{"compound": "rubidium calcium hydride (RbCaH₃)", "space_group": "Pm3̄m, No. 221", "method": "DFT-HSE06", "theoretical largest gap near EF [eV]": 4.456, "theoretical E_gap (HOMO-LUMO) [eV]": 4.456}
{"compound": "ordered W₀.₇₅Mo₀.₂₅Se₀.₂₅Te₁.₇₅", "space_group": "P3m1, No. 156", "system": "iodine incorporated on the tellurium sublattice (ITe) (site 3 of 7), on 1 of 21 sublattice sites", "method": "r²SCAN+rVV10", "theoretical largest gap near EF [eV]": 0.629, "theoretical E_gap (HOMO-LUMO) [eV]": 0.000}
{"compound": "ordered Cd₀.₇₅Hg₀.₂₅S", "space_group": "P4̄m2, No. 115", "method": "DFT (LDA)", "theoretical largest gap near EF [eV]": 0.355, "theoretical E_gap (HOMO-LUMO) [eV]": 0.355}
{"compound": "GeNaO₅Sb", "space_group": "C2/c, No. 15", "method": "DFT-HSE06", "theoretical largest gap near EF [eV]": 4.153, "theoretical E_gap (HOMO-LUMO) [eV]": 4.153}
{"compound": "Mg3BN3", "space_group": "P4/mmm", "system": "Ni substituting for B, 1 in 4", "method": "DFT (LDA)", "remark": "doubtful: the moment doesn't fit the electron count, so bands are partly filled on this k-mesh", "theoretical largest gap near EF [eV]": 1.187, "theoretical E_gap (HOMO-LUMO) [eV]": 0.000}
{"compound": "InN₆Sc₄Y", "space_group": "P3m1, No. 156", "method": "MGGAC", "theoretical largest gap near EF [eV]": 1.022, "theoretical E_gap (HOMO-LUMO) [eV]": 1.022}
{"compound": "LN-type zinc metatitanate", "system": "indium incorporated on the zinc sublattice (InZn), on 1 of 8 sublattice sites", "method": "DFT-PBEsol", "theoretical largest gap near EF [eV]": 2.811, "theoretical E_gap (HOMO-LUMO) [eV]": 0.000, "lab value": "undoped ZnTiO3 (R-3): band gap 3.1 eV"}
{"compound": "zinc orthosilicate phase II", "system": "silver incorporated on the silicon sublattice (AgSi), on 1 of 8 sublattice sites", "method": "DFT-r2SCAN", "theoretical largest gap near EF [eV]": 1.921, "theoretical E_gap (HOMO-LUMO) [eV]": 0.656, "lab value": "undoped Zn2SiO4 (willemite, R-3): band gap 5.4 eV"}
{"compound": "3R-silver aluminium oxide", "system": "chromium incorporated on the silver sublattice (CrAg), 25% Cr substitution", "method": "DFT-HSE06", "theoretical largest gap near EF [eV]": 0.607, "theoretical E_gap (HOMO-LUMO) [eV]": 0.607, "cell spin magnetic moment [Bohr magnetons]": 5, "maximum atom-resolved spin moment [Bohr magnetons]": 4.009, "lab value": "undoped AgAlO2 (R-3m): optical gap 3.6 eV (powder, diffuse reflectance)"}
{"compound": "Ba2SrNBi", "space_group": "P2/m", "method": "DFT-HSE06", "theoretical largest gap near EF [eV]": 0.266, "theoretical E_gap (HOMO-LUMO) [eV]": 0.266}
{"compound": "Br₁₂CoSc₇", "space_group": "R3̄, No. 148", "method": "HSE12", "theoretical largest gap near EF [eV]": 2.021, "theoretical E_gap (HOMO-LUMO) [eV]": 1.129}
{"compound": "SrAg6F8", "space_group": "R-3", "system": "S substituting for F (7-fold site), 1 in 16", "method": "DFT-HSE06", "remark": "doubtful: the run may have ended in a false, metastable or unconverged electronic or spin state", "theoretical largest gap near EF [eV]": 1.566, "theoretical E_gap (HOMO-LUMO) [eV]": 0.000, "maximum atom-resolved spin moment [Bohr magnetons]": 0.236}
{"compound": "GaNOZn", "space_group": "Pca2₁, No. 29", "method": "r²SCAN50", "theoretical largest gap near EF [eV]": 5.801, "theoretical E_gap (HOMO-LUMO) [eV]": 5.801}
{"compound": "ordered Mg₀.₁₂₅Cd₀.₈₇₅Te", "space_group": "Fmm2, No. 42", "method": "DFT-HSE06", "theoretical largest gap near EF [eV]": 1.744, "theoretical E_gap (HOMO-LUMO) [eV]": 1.744}
{"compound": "tantalum(V) oxide (Ta₂O₅)", "space_group": "Pmmn, No. 59", "system": "chromium incorporated on the tantalum sublattice (CrTa), 25% Cr substitution", "method": "DFT-r2SCAN", "theoretical largest gap near EF [eV]": 0.987, "theoretical E_gap (HOMO-LUMO) [eV]": 0.987, "lab value": "Ta2O5 (phase not stated): band gap 4.0 eV (n-type)"}
{"compound": "calcium silicofluoride (CaSiF₆)", "space_group": "R3̄, No. 148", "system": "neutral vacancy on the calcium sublattice (VCa), 32 atoms per supercell", "method": "DFT-PBEsol", "theoretical largest gap near EF [eV]": 7.545, "theoretical E_gap (HOMO-LUMO) [eV]": 0.000}
{"compound": "yttrium orthoscandate (YScO₃)", "space_group": "Imma, No. 74", "system": "barium incorporated on the yttrium sublattice (BaY), 12.5% Ba substitution", "method": "DD-r²SCANH", "theoretical largest gap near EF [eV]": 3.997, "theoretical E_gap (HOMO-LUMO) [eV]": 2.362, "cell spin magnetic moment [Bohr magnetons]": 1, "maximum atom-resolved spin moment [Bohr magnetons]": 0.814, "lab value": "YScO3 (amorphous): band gap 6.0 eV (film)"}
{"compound": "B₃Ba₄N₆Na", "space_group": "Im3̄m, No. 229", "method": "DFT-HSE06", "theoretical largest gap near EF [eV]": 3.205, "theoretical E_gap (HOMO-LUMO) [eV]": 3.205}
{"compound": "LiNbO3-type MgTiO3", "space_group": "R3c", "method": "N12", "theoretical largest gap near EF [eV]": 3.305, "theoretical E_gap (HOMO-LUMO) [eV]": 3.305, "lab value": "MgTiO3 (R-3): band gap 3.7 eV (298 K)"}
{"compound": "stannite CdCu₂GeTe₄", "system": "hafnium incorporated on the copper sublattice (HfCu), on 1 of 8 sublattice sites", "method": "DFT-HSE06", "theoretical largest gap near EF [eV]": 0.444, "theoretical E_gap (HOMO-LUMO) [eV]": 0.000}
{"compound": "FeH₆Th", "space_group": "R3̄m, No. 166", "method": "DFT (LDA)", "theoretical largest gap near EF [eV]": 1.232, "theoretical E_gap (HOMO-LUMO) [eV]": 1.232}
{"compound": "SnSb2Te4", "space_group": "R-3m", "system": "Al substituting for Sn, 1 in 4", "method": "DFT-HSE06", "theoretical largest gap near EF [eV]": 0.261, "theoretical E_gap (HOMO-LUMO) [eV]": 0.000}
{"compound": "ordered ZnS₀.₇₅Te₀.₂₅", "space_group": "Amm2, No. 38", "system": "bismuth incorporated on the tellurium sublattice (BiTe), on 1 of 4 sublattice sites", "method": "DFT-HSE06", "remark": "doubtful: a hybrid seldom loses a moment, so this one has probably kept a false state from its start", "theoretical largest gap near EF [eV]": 0.455, "theoretical E_gap (HOMO-LUMO) [eV]": 0.000, "cell spin magnetic moment [Bohr magnetons]": 0.000, "maximum atom-resolved spin moment [Bohr magnetons]": 0.000}
{"compound": "HfO₈Sn₃", "space_group": "Cm, No. 8", "system": "neutral vacancy on the oxygen sublattice (VO) (site 8 of 8), 36 atoms per supercell", "method": "DFT-HSE06", "theoretical largest gap near EF [eV]": 2.051, "theoretical E_gap (HOMO-LUMO) [eV]": 2.051}
{"compound": "ordered Sn₀.₅Ge₀.₅Se₀.₂₅Te₀.₇₅", "space_group": "R3m, No. 160", "system": "bismuth incorporated on the germanium sublattice (BiGe) (next to 3 Se and 3 Te), on 1 of 8 sublattice sites", "method": "DFT-HSE06", "theoretical largest gap near EF [eV]": 0.407, "theoretical E_gap (HOMO-LUMO) [eV]": 0.000}
{"compound": "BiCu₂K₄Sb", "space_group": "Amm2, No. 38", "system": "selenium incorporated on the antimony sublattice (SeSb), on 1 of 4 sublattice sites", "method": "DFT-HSE06", "remark": "doubtful: the k-mesh, or the interpolation on it, may be too coarse", "theoretical largest gap near EF [eV]": 0.670, "cell spin magnetic moment [Bohr magnetons]": 1, "maximum atom-resolved spin moment [Bohr magnetons]": 0.053}
{"compound": "Br₂ClIn", "space_group": "P1, No. 1", "system": "selenium incorporated on the chlorine sublattice (SeCl) (site 2 of 2), on 1 of 8 sublattice sites", "method": "B1WC", "remark": "doubtful", "theoretical largest gap near EF [eV]": 1.817}
{"compound": "Ba₂O₇PV", "space_group": "Cm, No. 8", "method": "DFT-PBEsol", "theoretical largest gap near EF [eV]": 3.330, "theoretical E_gap (HOMO-LUMO) [eV]": 3.330}
{"compound": "Ba2SiS4", "space_group": "P21/m", "system": "neutral Li interstitial, 28-atom cell", "method": "WC", "remark": "doubtful: the cell may not be fully relaxed", "theoretical largest gap near EF [eV]": 2.764}
{"compound": "Cs3ClBr2", "space_group": "P-3m1", "method": "RS-DDH", "theoretical largest gap near EF [eV]": 7.423, "theoretical E_gap (HOMO-LUMO) [eV]": 7.423}
{"compound": "CdGa2O4", "space_group": "Ama2", "system": "N substituting for O (site 1 of 3), 1 in 24", "method": "GW (G0W0@r²SCAN)", "theoretical largest gap near EF [eV]": 1.915, "theoretical E_gap (HOMO-LUMO) [eV]": 1.915, "lab value": "undoped CdGa2O4 (Fd-3m): band gap 3.5 eV (powder, diffuse reflectance)"}
{"compound": "Cs2PdI2Cl4", "space_group": "I4/mmm", "method": "GW (G0W0@r²SCAN)", "theoretical largest gap near EF [eV]": 1.604, "theoretical E_gap (HOMO-LUMO) [eV]": 1.604}